tetragonal Ru₂Ga₃ (I4/mmm), +0.75% strain applied along the [100] axis by MACE-MPA-0 (machine-learned potential) (remark: without LO-TO splitting) -> highest zone-center phonon frequency 212 cm-1
wurtzite CdTe, +0.5% strain applied along the [0001] axis by bond-order (force field) (remark: without LO-TO splitting) -> highest zone-center phonon frequency 184 cm-1; vs experimental value: unstrained CdTe (F-43m): highest zone-centre phonon = 141 cm⁻¹ (Raman scattering)
Z phase (TaCrN), (001) biaxial strain, ε = -1.5% by DFT-PBEsol (remark: without LO-TO splitting) -> highest zone-center phonon frequency 641 cm-1
hexagonal ZrAl₂ (P6/mmm), -3% strain applied along the [11̄00] axis by HSEsol (remark: without LO-TO splitting) -> highest zone-center phonon frequency 450 cm-1
monoclinic ScInS₃ (P2₁/m), +1.5% strain applied along the [010] axis by r2SCAN+D3(BJ) (remark: without LO-TO splitting) -> highest zone-center phonon frequency 386 cm-1
trigonal TeBiI (P3m1) by rVV10 (remark: without LO-TO splitting) -> highest zone-center phonon frequency 143 cm-1; vs experimental value: highest zone-centre phonon = 150 cm⁻¹ (trigonal layered ambient-pressure phase, single crystal, polarised Raman spectroscopy)
monoclinic ZnIn₂Te₂Se₂ (C2) by SevenNet-0 (machine-learned potential) (remark: without LO-TO splitting) -> highest zone-center phonon frequency 174 cm-1
trigonal Au₄CuIn (P3m1) by SevenNet-0 (machine-learned potential) (remark: without LO-TO splitting) -> highest zone-center phonon frequency 186 cm-1